Measurements on unstrained ZnTe (cubic, F-43m) find a band gap of 2.26 eV (300 K).
Task: estimate the GW (G0W0 from PBE) result for ZnTe (F$\bar{4}$3m, No. 216) (-2% isotropic strain within the (110) plane).
Answer: calculated band gap 2.0 eV

In the lab, Cu (Fm-3m) shows a shear modulus of 48.3 GPa (fcc), a Young's modulus of 124 GPa (fcc), a Poisson's ratio of 0.35 (298 K) and a longitudinal speed of sound of 5010 m/s (298 K, rolled).
Q: What does GGA-PBEsol give for fcc Cu?
A: The density of states within about 0.2 eV of the Fermi level is 0.296 states/eV per atom, the mean Fermi velocity is 10.98 10⁵ m/s, the shear modulus (Hill average) is 59.24 GPa, the Young's modulus (Hill average) is 158.8 GPa, the Poisson's ratio (Hill average) is 0.341 and the longitudinal speed of sound in a polycrystal is 5.131 km/s.

Task: estimate the PET-OMat-S (machine-learned potential) result for L12 Fe$_3$Ga (+1.5% strain applied along the [001] axis).
Answer: energy relative to the unstrained cell 0.593 meV/atom and uniaxial stress, positive in tension 1.036 GPa

Task: estimate the LDA result for TaNbAsP (Imm2, No. 44) (-0.5% isotropic strain within the (100) plane) (remark: doubtful: the k-mesh, or the interpolation on it, may be too coarse).
Answer: density of states within about 0.2 eV of the Fermi level 0.141 states/eV per atom

Q: What does PET-MAD-S 1.6 (machine-learned potential) give for Ag$_3$Bi$_2$PSe$_6$ (P$\bar{3}$m1, No. 164)?
A: The elastic constant C44 is 20.52 GPa, the Poisson's ratio (Hill average) is 0.342, the longitudinal speed of sound in a polycrystal is 3.487 km/s, the transverse speed of sound in a polycrystal is 1.707 km/s and the elastic Debye temperature is 200.0 K.

Task: estimate the MACE-MPA-0 (machine-learned potential) result for WMo$_5$C$_6$ (Amm2, No. 38) (-0.5% strain applied along the [001] axis).
Answer: volume 10 Å³/atom

Task: estimate the r²SCAN+rVV10 result for PbCaHf$_2$O$_6$ (P4/mmm, No. 123).
Answer: mean electron effective mass 0.69 m_e

Q: What does PBE+D2 give for VAsCl (P3m1, No. 156)?
A: The density of states within about 0.2 eV of the Fermi level is 0.664 states/eV per atom, the spin polarisation near the Fermi level is -15.29 % and the largest spin moment on one atom is 0.517 μB.

Q: What does vdW-DF-cx give for AuCd$_3$ (Pm$\bar{3}$m, No. 221) (+0.8% isotropic strain within the (001) plane)?
A: The density of states within about 0.2 eV of the Fermi level is 0.288 states/eV per atom.

Task: estimate the rev-vdW-DF2 result for TiSn$_3$S$_7$Se (P3m1, No. 156).
Answer: lattice constant a 3.643 Å, lattice constant c 23.58 Å, density 4.333 g/cm³, mean distance to the nearest neighbour 2.566 Å, shortest distance from Ti to its first shell of neighbours 2.478 Å and longest distance from Ti to its first shell of neighbours 2.484 Å

Q: What does GGA-PBEsol give for Heusler Co$_2$MnGa (+3% strain applied along the [110] axis)?
A: The volume is 11 Å³/atom.

Q: What does r²SCAN give for SnGeSSe (R3m, No. 160) (remark: doubtful: it relaxed to a cell whose proportions differ from the given one's by over 8%)?
A: The calculated smallest direct gap is 0.425 eV.

In the lab, CdF2 (C1 (fluorite), Fm-3m) shows a refractive index of 1.56 (at 589 nm). In the lab, CdF2 (fluorite, Fm-3m) shows an electronic permittivity of 2.4.
Q: What does GGA-PBE give for cotunnite-type CdF$_2$?
A: The lowest optical phonon at the zone centre (negative if imaginary) is 47.48 cm⁻¹, the mean electronic relative permittivity is 3.044 and the long-wavelength refractive index (mean over directions) is 1.745.

Q: What does rev-vdW-DF2 give for HSe (P4$_1$2$_1$2, No. 92)?
A: The calculated band gap is 2.1 eV.

Task: estimate the PET-MAD-S 1.6 (machine-learned potential) result for HfZrCN (P4/mmm, No. 123) (at a pressure of 4.5 GPa) (remark: without LO-TO splitting).
Answer: highest zone-center phonon frequency 514 cm-1

Task: estimate the r²SCAN+rVV10 result for Ru$_2$NiAl$_3$ (Pmmm, No. 47) (+1.5% strain applied along the [100] axis).
Answer: calculated band gap 0.0 eV

Task: estimate the GGA-PBE result for HfSn$_2$GeO$_8$ (Imm2, No. 44).
Answer: mean electron effective mass 0.25 m_e

Q: What does PBE+D3(BJ) give for SnPtS$_4$ (P2/m, No. 10)?
A: The mean distance from the Sn site to its 6 nearest neighbours is 2.568 Å.

Task: estimate the GGA-PBEsol result for ScInN2 (P4/mmm) (-0.5% uniaxial strain along [001]).
Answer: energy relative to the unstrained cell 0.229 meV/atom and uniaxial stress, positive in tension -1.204 GPa

Task: estimate the HSE result for Bi3Te2S (P-3m1) (-1.6% biaxial strain in the (0001) plane) (remark: doubtful: the gap is so narrow that the bands may be crossed or inverted).
Answer: calculated smallest direct gap 0.229 eV

Q: What does GGA-PBE give for FeRh2Ni (P-6m2) (remark: doubtful)?
A: The formation energy is 0.1 eV/atom.

Task: estimate the GGA-PBE result for kesterite Cu$_2$ZnSnS$_4$ (+3% strain applied along the [100] axis).
Answer: energy relative to the unstrained cell 2.800 meV/atom and uniaxial stress, positive in tension 1.542 GPa

Q: What does HSE06@PBE give for LiLaHfZrO$_6$ (I$\bar{4}$, No. 82)?
A: The calculated smallest direct gap is 5.783 eV.

Task: estimate the GGA-PBEsol result for RuCo$_2$Cu (Imm2, No. 44) (-4.5% strain applied along the [010] axis).
Answer: volume 11 Å³/atom